- CePt4In in F-43m, +2% biaxial strain in the (001) plane: OFR2 density of states within about 0.2 eV of the Fermi level 0.905 states/eV per atom
- AgAu8In3 in R3m, no. 160: r²SCAN formation energy -0.04 eV/atom
- MnRhCoGe in F-43m, no. 216, uniaxially strained by +2% along [111]: LDA net magnetic moment 1.25 μB/atom; vs measured: MnRhCoGe (LiMgPdSn-type (Y-type) cubic Heusler, F-43m): saturation moment per atom 1.225 μB (5 K, vibrating sample magnetometry up to 50 kOe)
- Y2CrRu2 in Immm, no. 71: MACE-MPA-0 (machine-learned potential) (remark: doubtful: it relaxed to a cell whose proportions differ from the given one's by over 8%) bulk modulus 90 GPa
- RbAu2PSe4 in I222, no. 23, (001)-plane biaxial strain: +0.75%: PET-MAD-S 1.6 (machine-learned potential) volume 29.5 Å³/atom
- Sr2Pd3CuBi4 in P-4m2, no. 115, -2.4% axial strain along [100] at fixed cross-section: HSE06 density of states within about 0.2 eV of the Fermi level 0.385 states/eV per atom, energy relative to the unstrained cell 3.232 meV/atom, uniaxial stress, positive in tension -2.009 GPa
- AlCo3 in Pm-3m, -1.5% biaxial strain in the (001) plane: PBEsol density of states within about 0.2 eV of the Fermi level 1.598 states/eV per atom, mean Fermi velocity 1.585 10⁵ m/s, spin polarisation near the Fermi level -74.97 %, largest spin moment on one atom 1.329 μB, magnetocrystalline anisotropy (positive for an easy axis) -0.035 meV/atom, magnetocrystalline anisotropy per volume (positive for an easy axis) -0.518 MJ/m³
- TiPt2S2Se4 in P3m1, no. 156, 0.5 GPa: r2SCAN+D3(BJ)-ATM density of states within about 0.2 eV of the Fermi level 0.211 states/eV per atom
- CsNa2As in Pmmn: M05-2X calculated band gap 2.58 eV
- Sr2IrPt3In4 in P-4m2, at 1.5 GPa: r2SCAN+D3(BJ)+SOC density of states within about 0.2 eV of the Fermi level 0.459 states/eV per atom
- In2SeS in P-6m2, no. 187, (0001)-plane biaxial strain: +1%: SevenNet-l3i5+D3(BJ) (machine-learned potential) volume 28.5 Å³/atom
- B2 scandium antimonide: PBEsol formation energy -0.67 eV/atom; vs measured: ScSb (Fm-3m): formation enthalpy -224 kJ/mol (298 K, direct synthesis calorimetry)
- In3AlP3As in Pmm2, no. 25: RS-DDH calculated smallest direct gap 1.359 eV
- CdSnSb2 in Pmm2, no. 25: PBEsol volume 34.3 Å³/atom
- Au2SnP2 in P-3m1, no. 164: r²SCAN density of states within about 0.2 eV of the Fermi level 0.439 states/eV per atom
- CoPdPt in Imm2, no. 44: PBEsol calculated band gap 0.00 eV
- cobalt phosphorus trisulfide in C2/m, no. 12: r2SCAN+rVV10 calculated band gap 0.00 eV
- NiAu5 in C2/m: PBEsol formation energy 0.04 eV/atom
- MnFe2Ga in P4/mmm, no. 123: optB86b-vdW+SOC net magnetic moment 1.46 μB/atom
- Ti2WP2 in P4/mbm, no. 127: r²SCAN elastic constant C33 293.4 GPa, elastic constant C44 123.2 GPa, Poisson's ratio (Hill average) 0.254, longitudinal speed of sound in a polycrystal 6.452 km/s, transverse speed of sound in a polycrystal 3.707 km/s, elastic Debye temperature 507.7 K
- Pt in Fm-3m, -2.4% uniaxial strain along [001]: BLYP volume 16.5 Å³/atom; vs measured: unstrained Pt (Fm-3m): volume 15.08 Å³/atom (diffraction)
- KHSe in P21/m: BEEF-vdW (remark: doubtful: it relaxed to a cell whose proportions differ from the given one's by over 8%) volume 27.9 Å³/atom
- Co4Ga3Pb in R-3m: PBEsol lowest optical phonon at the zone centre (negative if imaginary) 97.24 cm⁻¹
- NbOBrI2 in C2/m, at 2 GPa: HSE06+D3 longest distance from Nb to its first shell of neighbours 1.909 Å, change in volume -11.14 %